Simulation summary

CuPt-ordered In2AsSb (11-20) [R3m, rhombohedral], 6.7 Å thick film by DFT-PBEsol → E_vac − E_VBM 4.75 eV
Ta2LiNaO6 [R3, rhombohedral] by DFT (LDA) → direction-averaged hole mass m_h (harmonic mean) 2.401 m_0
NiTi2 [Fm-3m], neutral Ti-on-Ni antisite, 24-atom cell by RPBE → electronic density of states near the Fermi level (within about 0.4 eV) 1.528 states/eV per atom
Sb4SeTe5 [P2/m, monoclinic], Si substitutional on Sb (next to 2 Se and 4 Te), 25% Si doping by DFT (LDA) → computed energy gap between occupied and unoccupied states 0.000 eV
In3Sn2 [C2/m], (110) surface, 13.8 Å film by DFT-PBE → surface energy per unit area 0.31 J/m2
Zr2SrBaO6 [R3m, rhombohedral] by PBE+U (remark: doubtful) → direction-averaged hole mass m_h (harmonic mean) 1.353 m_0
NiHfSi2 (100) [Pmn2_1, orthorhombic], 7.7 Å thick film by MACE-MPA-0 (machine-learned potential) → surface energy per unit area 1.52 J/m2
α-SnSe [Pnma] by rVV10 → cell parameter a 11.91 Å, lattice parameter b 4.257 Å, unit cell dimension c 4.548 Å, density 5.694 g/cm3, mean nearest-neighbour (NN) spacing 2.812 Å, mean spacing of neighbouring layers 5.955 Å [experiment: a = 11.497, b = 4.151, c = 4.452 Å (powder XRD, on the paper's own axes), density = 6.179 g/cm³ (orthorhombic, 300 K)]
GeSb2S2Te2 [R3m], sheet, 1 layer by rev-vdW-DF2 → E_form -0.18 eV per atom
3C-aluminum nitride, C substitutional on N, 1 out of 27 by DFT-PBEsol → cell parameter a 4.388 Å, average bond length at the dopant site (4 nearest neighbors) 1.949 Å, ΔV/V (per-atom volumes) 0.689 %
Ag2Se [Cmcm] by DFT (LDA) → average volume per atom 20.8 A^3/atom [experiment: Ag2Se (P212121): volume = 19.86 Å³/atom (290 K, diffraction)]
Ni3W4 [Fmm2, orthorhombic] by DFT-r2SCAN → electronic density of states near the Fermi level (within about 0.4 eV) 0.768 states/eV per atom
potassium tetrafluoroaluminate, slab cut parallel to the (100) plane, thickness: approx. 7 Å, indexing: ordered cell, substitution: Cl for outermost F by HSEsol → E_vac − E_VBM 8.79 eV
Al4GaSb5 (100) [Imm2, orthorhombic], 8.7 Å thick film by SCAN → CBM depth below vacuum 4.09 eV
C15 Ir2Sc [Fd-3m, cubic], neutral Ir monovacancy, supercell of 24 atoms, under iridium-rich conditions by DFT-PBEsol → E_f 2.10 eV
TiLiO2 (100) [I4_1/amd, tetragonal], 6.1 Å thick film by DFT-PBE → electronic density of states near the Fermi level (within about 0.2 eV) 0.243 states/eV per atom
Ag3K [Pm-3m, cubic] by DFT-PBE → average volume per atom 23.2 A^3/atom
Hg2SeTe [P3m1] by DFT-PBE → cell parameter a 4.571 Å, unit cell dimension c 7.488 Å, density 7.447 g/cm3, mean nearest-neighbour (NN) spacing 2.761 Å, shortest interatomic distance d_min 2.716 Å
La2O2Bi2SeS3, two-dimensional structure by DFT-PBE → direction-averaged hole mass m_h (harmonic mean) 0.156 m_0
C40 NbSi2 [P6222], (0001) surface, 10.9 Å film by DFT-PBEsol → vacuum work function 4.13 eV [experiment: NbSi2 (P6222): work function = 4.19 eV (298 K)]
ZnCdSSe [Cm, monoclinic], neutral native Zn interstitial, cell size N_atoms = 36 by HSE06@PBE → computed energy gap between occupied and unoccupied states 0.726 eV
dimolybdenum carbide (11-20) [P-3m1, trigonal], 7.7 Å thick film by DFT-PBEsol (remark: doubtful: it includes the strain energy of another functional's geometry) → surface energy per unit area 3.37 J/m2
AlGa2InO6 [R3, rhombohedral] by B3LYP → computed electronic band gap 4.76 eV
Mg2Zn2S3Se [P3m1], Sb substituting for Se, 1 in 4 by DFT-r2SCAN (remark: doubtful: the moment doesn't fit the electron count, so bands are partly filled on this k-mesh) → net spin magnetic moment per cell 0.556 μ_B, maximum atom-resolved spin moment 0.107 μ_B
MoHfN2 [P-6m2, hexagonal] by DFT-PBE (remark: doubtful: it includes the strain energy of another functional's geometry) → E_form -1.08 eV per atom
PdPtSi2 (100) [Pmn2_1, orthorhombic], 7.1 Å thick film by DFT-PBE → vacuum work function 4.83 eV
Hf2N2ClBr [R3m, rhombohedral], two-dimensional structure, 3L by r2SCAN+rVV10 → computed electronic band gap 2.00 eV
ilmenite zinc metastannate by HSE06@PBE → computed min. direct gap 3.120 eV [experiment: optical gap = 3.7 eV (at an unstated temperature, by optical absorption)]
actinium nitride [P6_3mc, hexagonal], C substitutional on N, 1 out of 24 by DFT-r2SCAN → electronic density of states near the Fermi level (within about 0.4 eV) 0.191 states/eV per atom
antimony selenoiodide [Pnma, orthorhombic], Te substitutional on I, 25% Te doping by RPBE+D3(BJ) → computed largest gap near E_F 1.033 eV, computed energy gap between occupied and unoccupied states 0.000 eV [experiment: undoped SbSeI (Pnma): band gap = 1.7 eV (single crystal, indirect)]
titanium monosilicide, slab cut parallel to the (100) plane, film thickness ~10 Å by DFT-PBEsol → cell parameter a 3.621 Å, lattice parameter b 4.964 Å, mean nearest-neighbour (NN) spacing 2.442 Å, thickness d from the bottommost to the topmost atom 8.068 Å
Al3N2As [Imm2, orthorhombic], neutral As-on-N antisite defect, 30-atom supercell, elemental reference states by MACE-MPA-0 (machine-learned potential) → E_f 3.47 eV